DFT results

We ran PBE+D3(BJ) on monoclinic TaWMo2Se8 [Cm] (+0.75% uniaxial strain along [010]) (remark: doubtful) and found that its density of states within about 0.4 eV of the Fermi level is 0.271 states/eV per atom.
When orthorhombic Si2P2O [Cmc2_1] (+2% biaxial strain in the (001) plane) is calculated with PBE+D4, the hole mass (harmonic mean over directions) is 0.745 m_e, the energy relative to the unstrained cell is 5.264 meV/atom and the mean in-plane stress, positive in tension is 2.457 GPa.
We ran GFN1-xTB (tight binding) on anatase (TiO2) and found that its lowest optical phonon at the zone centre (negative if imaginary) is -77.95 cm⁻¹.
We ran LDA on monoclinic Ta2Nb4C3 [C2/m] (C2/m order with 44% unlike pairs) and found that its density of states within about 0.2 eV of the Fermi level is 0.382 states/eV per atom and its energy relative to the C2/m order with 50% unlike pairs is 0.060 meV/atom.
We ran PBE on cubic Cs2PbF6 [Fm-3m] and found that its mean electron effective mass is 1.26 electron masses.
When rhombohedral Mg5Zn3SSe7 [R3m] is calculated with vdW-DF-cx, the formation energy is -1.1 eV per atom.
We ran r²SCAN+D3(BJ) on monoclinic CaMgCd2Cl8 [P2/m] (+3.38% shear strain between [010] and [100]) and found that its calculated smallest direct gap is 4.442 eV.
We ran PBEsol on monoclinic SnSi2O6 [C2] (-1.5% biaxial strain in the (001) plane) and found that its energy relative to the unstrained cell is 1.488 meV/atom and its mean in-plane stress, positive in tension is -0.920 GPa.
As measured, unstrained TiN (Fm-3m) has a volume of 9.49 Å³/atom (diffraction). When rock-salt TiN [Fm-3m] (-4.5% biaxial strain in the (001) plane) is calculated with revPBE, the volume is 9 Å³ per atom.
When hexagonal Be3La2P4 [P-6m2] is calculated with PBE (remark: without LO-TO splitting), the highest zone-center phonon frequency is 699 cm⁻¹.
When a nanosheet of CdBrI (-0.8% biaxial strain in its plane) is calculated with r²SCAN, the energy relative to the unstrained cell is 0.856 meV/atom and the mean in-plane stress, positive in tension is -0.327 N/m.
When Mn3Co3AsSbP [P-6] (at 2.5 GPa) is calculated with PBE, the change in volume is -1.588 %.
When tetragonal HfNb3 [P4/mmm] is calculated with PBE, the volume is 19 Å³ per atom.
When rhombohedral Rb2TeCl3I3 [R3m] is calculated with PBEsol, the mean electron effective mass is 0.44 electron masses.
We ran revPBE on tetragonal Na2TiMoO6 [P4/mmm] (remark: doubtful) and found that its density of states within about 0.2 eV of the Fermi level is 0.082 states/eV per atom.
When PtNi3Ge2Si2 [Pm] is calculated with RPBE (remark: doubtful: it includes the strain energy of another functional's geometry), the formation energy is -0.4 eV per atom.
We ran r²SCAN on cubic Rb2PbCuBr6 [Fm-3m] and found that its volume is 33 Å³ per atom.
When In0.5Al0.5N (alloy, wurtzite, P63mc) is measured, the optical gap is 2.56 eV (film, sputtered on sapphire, degenerate n-type 10^20-10^21 cm-3, Burstein-Moss shifted). When hexagonal ordered In0.5Al0.5N [P-6m2] is calculated with WC, the calculated band gap is 0.7 eV.
We ran GW (G0W0@PBE) on ZrOS [P-4m2] (at 5 GPa) and found that its calculated smallest direct gap is 2.118 eV.
We ran PBEsol on hexagonal Ti6VSiC4 [P-6m2] (+3% biaxial strain in the (10-10) plane) and found that its lattice constant c is 18.70 Å, its density is 4.621 g/cm³, its mean distance to the nearest neighbour is 2.203 Å, its shortest distance from V to its first shell of neighbours is 2.903 Å, its longest distance from V to its first shell of neighbours is 3.102 Å and its strain normal to the (10-10) plane is -1.604 %.
We ran PBE on orthorhombic CaMgB8 [Pmn2_1] (-0.5% biaxial strain in the (001) plane) and found that its lattice constant a is 4.370 Å, its lattice constant b is 5.388 Å, its lattice constant c is 7.944 Å, its density is 2.679 g/cm³, its mean distance to the nearest neighbour is 1.871 Å and its shortest distance from B to its first shell of neighbours is 1.678 Å.
When a nanosheet of NbSI2 is calculated with HSE06, the calculated smallest direct gap is 1.298 eV.
We ran PBE on trigonal Sn2GeSeTe2 [P-3m1] (+1.2% shear strain between [0001] and [1-100]) and found that its energy relative to the unstrained cell is 0.627 meV/atom and its shear stress is 0.575 GPa.
Experimentally, unstrained FeCr2S4 (spinel, Fd-3m) has a saturation moment per atom of 0.214 μB. When cubic FeCr2S4 [Fd-3m] (-1.2% uniaxial strain along [110]) is calculated with HSE06, the net magnetic moment is 0.3 μB per atom.
We ran r²SCAN on Cd3MgZn2O6 [P31m] (-1% uniaxial strain along [11-20]) and found that its energy relative to the unstrained cell is 0.343 meV/atom and its uniaxial stress, positive in tension is -0.774 GPa.
We ran PBEsol on ZrTiPd2Si4 [Pm] and found that its formation energy is -0.6 eV per atom.
When rhombohedral YTlO3 [R32] is calculated with r²SCAN+D3(BJ), the formation energy is -2.3 eV per atom.
We ran r²SCAN+rVV10 on Tl2Y2S3O [Pm] (+1% biaxial strain in the (001) plane) and found that its hole mass (harmonic mean over directions) is 0.434 m_e.
We ran PBEsol on TiNbAl6 [Cmmm] and found that its formation energy is -0.4 eV per atom.
Experimentally, PbZrO3 (Pm-3m) has a density of 7.9826 g/cm³ (cubic perovskite, 520 K, X-ray density from lattice constant) and a = 4.15 Å (cubic, 573 K). We ran r²SCAN on cubic perovskite PbZrO3 and found that its density is 7.982 g/cm³, its mean distance to the nearest neighbour is 2.253 Å, its lattice constant a is 4.161 Å and its mean distance from the Pb site to its 12 nearest neighbours is 2.943 Å.
We ran r²SCAN on LiPt2CrO4 [P4/nmm] and found that its net magnetic moment is 0.4 μB per atom.
We ran MACE-MPA-0 (machine-learned potential) on rhombohedral Ag2TaNbO6 [R3] and found that its elastic constant C44 is 29.53 GPa, its Poisson's ratio (Hill average) is 0.357, its longitudinal speed of sound in a polycrystal is 4.783 km/s, its transverse speed of sound in a polycrystal is 2.256 km/s and its elastic Debye temperature is 324.1 K.